Simulation summary

According to HSEsol, substitutional P in a sheet of As (1-in-32 replacement) (remark: doubtful: the cell's symmetry or starting geometry may have kept it from a lower structure) has a calculated maximum gap around the Fermi energy of 0.752 eV and a calculated E_LUMO − E_HOMO of 0.752 eV.

At the rSCAN level, Mn2SnMoO7 (Cm) shows a calculated maximum gap around the Fermi energy of 0.786 eV and a calculated E_LUMO − E_HOMO of 0.786 eV.

According to HSE06@PBE, W3S5Se (Cm, no. 8) has a calculated maximum gap around the Fermi energy of 1.336 eV and a calculated E_LUMO − E_HOMO of 1.336 eV.

According to r2SCAN, a sheet of Sb2Se3 has a calculated maximum gap around the Fermi energy of 1.066 eV and a calculated E_LUMO − E_HOMO of 1.066 eV.

At the PBEsol level, a free-standing 2D crystal of WPCl shows a calculated maximum gap around the Fermi energy of 0.848 eV and a calculated E_LUMO − E_HOMO of 0.848 eV.

According to HSE06@PBE, a neutral O self-interstitial in magnesium zirconium oxide (Mg2Zr3O8) (P63mc, no. 186) (26-atom host supercell) has a calculated maximum gap around the Fermi energy of 5.572 eV and a calculated E_LUMO − E_HOMO of 5.572 eV.

As measured, AlN (phase not stated) has a band gap of 6.2 eV (298 K, second group's measurement, ±0.1 eV, optical absorption). According to HSE06, layered hexagonal AlN has a calculated maximum gap around the Fermi energy of 4.796 eV and a calculated E_LUMO − E_HOMO of 4.796 eV.

Experiment gives undoped AlP (F-43m) a band gap of 2.5 eV (4 K, excitonic edge of the indirect gap). According to r2SCAN0, neutral antisite P on the Al sublattice in 2H-AlP (36-atom host supercell) (remark: doubtful) has a calculated maximum gap around the Fermi energy of 1.828 eV.